Simulation summary

- LiTiO2 [P4/mmm, No. 123]: DFT (PBEsol) density of states within about 0.4 eV of the Fermi energy 0.295 states/eV per atom
- reidite (ZrSiO4) [I41/a, No. 88]: HSE06@PBE computed largest Eg near the Fermi energy 6.432 eV, computed HOMO-LUMO gap 6.432 eV [measured: ZrSiO4 (phase not stated): band gap 6.5 eV (approximate)]
- GeS2 [P42/nmc, No. 137], isolated sheet, 1-layer slab: DFT (LDA) cleaving energy 0.27 J/m²
- B3N2P [Imm2], (100) surface, 4.1 Å film: HSE06@PBE electron affinity 5.64 eV
- Si2GeN4(010) surface [P21/m, No. 11], 7.5 Å thin film: DFT (PBE) specific surface energy 2.40 J/m²
- Ni3Zn2Al(101) surface [P4/mmm, No. 123], 8.0 Å thin film: DFT (PBE) E_vac − EF 4.23 eV
- monoclinic In2Ge2O7: PET-OMat-S+D3(BJ) (machine-learned potential) atomic volume 13.3 A^3/atom [measured: volume 12.73 Å³/atom (300 K, diffraction)]
- B2 TaMo: EAM (force field) Hill-averaged shear modulus GH 86.68 GPa, modulus of elasticity (Hill average) 229.6 GPa, ΔE_mix vs. Im-3m Mo and Im-3m Ta -82.66 meV atom⁻¹, νH 0.324, polycrystalline longitudinal sound velocity 4.923 km/s, polycrystalline shear wave velocity 2.511 km/s
- Si3C2Ge(100) surface [Imm2, No. 44], 6.2 Å thin film: DFT (PBEsol) electron affinity 4.78 eV
- CdZn2SSe2(010) surface [Cm, No. 8], 4.1 Å thin film: DFT (PBE) electron affinity 3.61 eV
- α-La(0001) surface, 9.1 Å thin film: DFT (PBE) mean nearest-neighbor separation 3.649 angstrom, z_max − z_min of the slab's atomic positions 5.857 angstrom, minimum distance between any two atoms 3.649 angstrom
- Mg3ZnS4(11-20) surface [R-3m, No. 166], 5.5 Å thin film: PBEsol+D3 electron affinity 4.00 eV